Calculations on cubic TiBaO₃ (#221) (+2.4% biaxial strain in the (110) plane) with DFT-r2SCAN yield a calculated smallest valence-to-conduction band gap at the same k-point of 1.977 eV. As measured, unstrained TiBaO3 (Pm-3m) has a band gap of 3.41 eV (thermal gap from high-temperature equilibrium conductivity (above 600 C), conductivity minimum vs PO2).
Calculations on 14H-SiC (+1% biaxial strain in the (0001) plane) with PBE0@PBE yield a calculated smallest valence-to-conduction band gap at the same k-point of 4.608 eV. When unstrained SiC (cubic, F-43m) is measured, the smallest direct gap is 6.0 eV (300 K).
With RPBE, we obtain for C3Si (P-4m2) (+1% biaxial strain in the (001) plane) a calculated smallest valence-to-conduction band gap at the same k-point of 1.783 eV.
With SCAN, we obtain for ScGe₂SbS₅ (#156) a calculated smallest valence-to-conduction band gap at the same k-point of 0.927 eV.
With WC, we obtain for Rb2PtS2 (Immm) (+3% biaxial strain in the (001) plane) a calculated smallest valence-to-conduction band gap at the same k-point of 1.528 eV.
Calculations on MgSnO2 (Imma) (-1.2% uniaxial strain along [010]) with PBE+D3(BJ) yield a calculated smallest valence-to-conduction band gap at the same k-point of 1.816 eV.
With GW (G0W0 from PBE), we obtain for ordered W₀.₅Mo₀.₅O₃ (#25) (+1.5% uniaxial strain along [001]) a calculated smallest valence-to-conduction band gap at the same k-point of 1.438 eV.
Calculations on ordered Sn₀.₆₂₅Ge₀.₃₇₅O (#8) (at 1 GPa) with DFT (LDA) yield a calculated smallest valence-to-conduction band gap at the same k-point of 1.710 eV.
Calculations on Al₆N₅P (#8) (on the lattice of Ga6N5P) with DFT-HSE06 yield a calculated smallest valence-to-conduction band gap at the same k-point of 1.258 eV.
Calculations on wurtzite CdS (at 4 GPa) with HSE06@PBE yield a calculated smallest valence-to-conduction band gap at the same k-point of 2.168 eV. When CdS (wurtzite, P63mc) at ambient pressure is measured, the band gap is 2.42 eV (at Γ).
With RPBE, we obtain for TiSnLaKO₆ (#216) a calculated smallest valence-to-conduction band gap at the same k-point of 2.988 eV.
With HSE03, we obtain for ScYB₂O₆ (#148) (+1% biaxial strain in the (0001) plane) a calculated smallest valence-to-conduction band gap at the same k-point of 6.218 eV.
With DFT-PBE, we obtain for AgLiTa2O6 (Cmmm) (on the lattice of NaLiTa2O6) a calculated smallest valence-to-conduction band gap at the same k-point of 1.615 eV.
With DFT (LDA), we obtain for ordered WSe₀.₅Te₁.₅ (#156) a calculated smallest valence-to-conduction band gap at the same k-point of 1.004 eV.
With optB88-vdW, we obtain for β-Ge3N4 (P63/m) a calculated smallest valence-to-conduction band gap at the same k-point of 2.011 eV.
With DFT-r2SCAN, we obtain for Ba3ZrHf2O9 (Cmmm) a calculated smallest valence-to-conduction band gap at the same k-point of 4.138 eV.
Calculations on InPS4 (I-4) (+3% uniaxial strain along [001], other dimensions held) with PBE0@PBE yield a calculated smallest valence-to-conduction band gap at the same k-point of 4.290 eV. Measurements on unstrained InPS4 (I-4) find a band gap of 3.44 eV.
With DFT-PBE, we obtain for WSnO₅ (#107) (at 10 GPa) a calculated smallest valence-to-conduction band gap at the same k-point of 2.350 eV.
Calculations on PbAl₂SrO₆ (#121) with DFT-HSE06 yield a calculated smallest valence-to-conduction band gap at the same k-point of 1.072 eV.
Calculations on TeSe₂ (#96) with DFT-PBEsol yield a calculated smallest valence-to-conduction band gap at the same k-point of 0.877 eV.
With HSE06@PBE, we obtain for rock-salt KCl (#225) (at 2 GPa) a calculated smallest valence-to-conduction band gap at the same k-point of 6.785 eV. Experiment gives KCl (Fm-3m) at ambient pressure a band gap of 8.7 eV.
With RPBE, we obtain for Sc₂O₃ (#167) a calculated smallest valence-to-conduction band gap at the same k-point of 4.409 eV. Measurements on Sc2O3 (Ia-3) find a band gap of 6.3 eV.
With HSE06@PBE, we obtain for ordered BiAl₀.₅Ga₀.₅O₃ (#148) (at 15 GPa) a calculated smallest valence-to-conduction band gap at the same k-point of 3.762 eV.
Calculations on Sc2S2Se (P-3m1) with PBE+D3(BJ) yield a calculated smallest valence-to-conduction band gap at the same k-point of 1.572 eV.
With DFT-PBE, we obtain for GaInO₃ (#161) a calculated smallest valence-to-conduction band gap at the same k-point of 1.847 eV. As measured, GaInO3 (β-Ga2O3 type, C2/m) has a band gap of 3.3 eV (approximate).
Calculations on ordered Ga₀.₂₅Al₀.₇₅N (#8) (-0.75% biaxial strain in the (001) plane) with HSE06@PBE yield a calculated smallest valence-to-conduction band gap at the same k-point of 4.934 eV. In the lab, Ga0.25Al0.75N (alloy, wurtzite, P63mc) shows a band gap of 5.25 eV (film, 300 K, deep-UV photoluminescence).
Calculations on antifluorite Na₂S (+1.6% biaxial strain in the (001) plane) with GW (G0W0 from PBE) yield a calculated smallest valence-to-conduction band gap at the same k-point of 4.048 eV.
Calculations on ZnMg₂O₃ (#164) (-1.6% uniaxial strain along [0001]) with DFT-r2SCAN yield a calculated smallest valence-to-conduction band gap at the same k-point of 4.088 eV.
Calculations on ordered Sn₀.₅Ge₀.₅O₂ (#31) with HSE06@PBE yield a calculated smallest valence-to-conduction band gap at the same k-point of 2.368 eV.
Calculations on GaBNP (P3m1) (at 10 GPa) with PBE0@PBE yield a calculated smallest valence-to-conduction band gap at the same k-point of 2.177 eV.
With GW (G0W0 from PBE), we obtain for Tl₃AsSe₃ (#160) (at 1 GPa) a calculated smallest valence-to-conduction band gap at the same k-point of 0.976 eV. In the lab, Tl3AsSe3 (R3m) at ambient pressure shows a band gap of 1.3 eV.
With DFT-HSE06, we obtain for ordered Al₀.₅In₀.₅N (#8) (-0.75% biaxial strain in the (001) plane) a calculated smallest valence-to-conduction band gap at the same k-point of 2.359 eV. Experiment gives Al0.5In0.5N (alloy, wurtzite, P63mc) an optical gap of 2.56 eV (film, sputtered on sapphire, degenerate n-type 10^20-10^21 cm-3, Burstein-Moss shifted).